DFT results

With r2SCAN, for the best-conducting or the mean polarisation, we obtain for Zr4Mo (I4/m) (remark: above a zero of ε1 at 1.83 eV that is too damped to count) a lowest plasmon energy (best-conducting or mean polarization) of 9.18 eV.
With DFT (r2SCAN), we obtain for Y₂Ag₇O₂Br₇Cl₂ (I4/mmm) a calculated electronic band gap of 1.2 eV.
In experiments on TeO2 (P43212), the highest zone-centre phonon is 786 cm⁻¹ (single crystal, 85 K, Raman scattering). With harmonic phonons in HSE06 (as a correction to r2SCAN's), we obtain for TeO₂ (Fm3̄m) (element: O) a lowest zone-center optical phonon frequency (HSE06, imaginary shown as negative) of -233 1/cm, a HSE06 highest zone-center phonon frequency without the non-analytical correction of 459 1/cm, a HSE06 frequency of the lowest cell-doubling zone-boundary mode (imaginary modes shown as negative) of -278 1/cm, a largest imaginary phonon frequency (HSE06, given as negative, 0 if none) of -305 1/cm and a HSE06 maximum phonon frequency ω_max of 570 1/cm.
Calculations on CaLu₃CO₃ (R3m) with DFT (r2SCAN) yield a hyperbolic bandwidth of 0.14 eV, a chroma C* of 8, a L* value of 45, a redness (a*) of 7, a CIE 1976 colour parameter b* of -4 and a smallest principal value of ħω_p of 2.49 eV.
With r2SCAN+rVV10, we obtain for CuZn₁₀Mn₁₃Te₂₄ (C222) an α_V/3 at 300 K (r2SCAN, full QHA) of 5.7 ppm/°C and an absolute ratio of negative- to positive-Grüneisen mode contributions to thermal expansion at 300 K, calculated with vdW-corrected r²SCAN of 45 %.
With Boltzmann equation in PET-OMat, on a structure that the potential relaxed and DFT didn't, we obtain for NaNi₂O₄ (P2₁/m) (temperature: 300) a proportion of lattice thermal conductivity due to interband phonon tunnelling at 300 K (Boltzmann transport, machine-learned interatomic potential) of 4.20 %, a τ_4ph⁻¹/τ_tot⁻¹ for heat-carrying phonons at T = 300 K (machine-learned potential, Boltzmann equation) of 7.7 %, a phonon mean-free-path at a normalised accumulated thermal conductivity of 0.5 at 300 K (Peierls–Boltzmann equation, ML interatomic potential) of 12.8 nm, a lattice thermal conductivity κ_a at 300 K (Boltzmann transport, ML potential) of 10.75 W/mK, a κ_L along b at 300 K (BTE, MLIP) of 15.81 W/mK and a c-axis κ_lat at 300 K from Boltzmann transport with a machine-learned force field of 3.14 W/mK.
Calculations on ordered Sr₀.₅Ca₀.₅CoN (P4/mmm) with DFT (r2SCAN) yield a shear elastic modulus of 55 GPa and a Young's modulus E of 137 GPa.
Calculations on NaBiSe₂ (I4₁/amd) with HSE06 with spin-orbit coupling where it matters, at 300 K yield a HSE06 electron DOS mass of 0.74 m₀.
With DFT (r2SCAN), we obtain for LiTi₄N₄ (I4/m) a mean atomic volume of 11 Å³ per atom.
Calculations on Heusler ScNi₂Sn (Fm3̄m) with Eliashberg theory (on r2SCAN's linear response, with PBEsol's spin-orbit correction) yield a r2SCAN λ⟨ω²⟩ with spin-orbit correction where applied of 91 meV² and a logarithmic moment ω_log of the Eliashberg spectral function at the r2SCAN level, after any spin-orbit correction of 11.9 meV.
Calculations on pyrite-type MgTe₂ (temperature: 600, bands: hse06, carriers: holes, doping: 19) with AMSET without the carriers' screening of phonons (r2SCAN's bands fitted to HSE06's, with spin-orbit coupling) yield a Seebeck coefficient calculated with AMSET at 600 K and a hole concentration of 10¹⁹ cm⁻³ of 479 μV/K, an AMSET power factor S²σ at optimal hole doping at 600 K of 30.1 μW/(cm K²), a doping-optimised p-type AMSET power factor along the most favourable axis at 600 K of 30.1 μW/(cm K²), a ratio of the maximum p-type power factor along the best axis to the worst-axis power factor at the same carrier concentration (AMSET, 600 K) of 1.0 and a peak p-type ZT at 600 K with an assumed lattice thermal conductivity of 1.11.
Calculations on ordered Ge₀.₅Si₀.₅As (Pm) with DFT (r2SCAN) yield an E_form of -0.1 eV per atom.